{"compound": "cubic CdAuMg2(110) surface", "space_group": "Fm-3m", "system": "4.7 Å film", "method": "PBEsol", "WF [eV]": 3.97}
{"compound": "alpha-GeS", "system": "2D sheet, 2 layers", "method": "PBE0@PBE", "calculated lowest direct bandgap [eV]": 2.795, "measured": "bulk GeS (Pnma): smallest direct gap 1.59 eV (single crystal, 295 K, photoreflectance)"}
{"compound": "monoclinic SnGe2SeTe2", "space_group": "Cm", "system": "Ga_{Ge} center (site 1 of 2), 1 in 8", "method": "PET-MAD-S 1.6 (machine-learned potential)", "substitutional energy [eV]": -0.27}
{"compound": "orthorhombic GaInAs2(100) surface", "space_group": "Pmn2_1", "system": "16.5 Å film", "method": "r2SCAN", "valence band maximum below the vacuum level [eV]": 5.11}
{"compound": "trigonal WTiC", "space_group": "P3m1", "method": "PBEsol", "N(E) within ~0.4 eV of E_F [states/eV per atom]": 0.444}
{"compound": "In4BP5", "space_group": "Cm", "method": "rSCAN", "remark": "doubtful: it includes the strain energy of another functional's geometry", "heat of formation [eV atom⁻¹]": -0.21}
{"compound": "rhombohedral BiNbLi2O6(11-20) surface", "space_group": "R-3", "system": "10.5 Å film", "method": "HSE06@PBE", "electron affinity [eV]": 6.21}
{"compound": "rock-salt NaBr(110) surface", "space_group": "Fm-3m", "system": "10.5 Å film", "method": "PBEsol", "γ_surf [J/m²]": 0.30, "measured": "NaBr (Fm-3m): surface energy 0.178 J/m² ((001) face, extrapolated to 0 K, cleavage or contact angle)"}
{"compound": "MnP-type NiSi", "space_group": "Pnma", "system": "(001) surface, 11.2 Å film", "method": "PBEsol", "WF [eV]": 4.33, "measured": "NiSi (Pnma): work function 4.7 eV"}
{"compound": "rhombohedral NaKI2(11-20) surface", "space_group": "R-3m", "system": "9.4 Å film", "method": "PBE+D4", "remark": "doubtful: it includes the strain energy of another functional's geometry", "γ_surf [J/m²]": 0.23}
{"compound": "rhombohedral Y2Mg", "space_group": "R32", "method": "PBEsol", "mean atomic volume [Å³/atom]": 28.2}
{"compound": "monoclinic Tl3AsSeS2", "space_group": "Cm", "method": "HSE06@PBE", "calculated energy band gap [eV]": 1.49}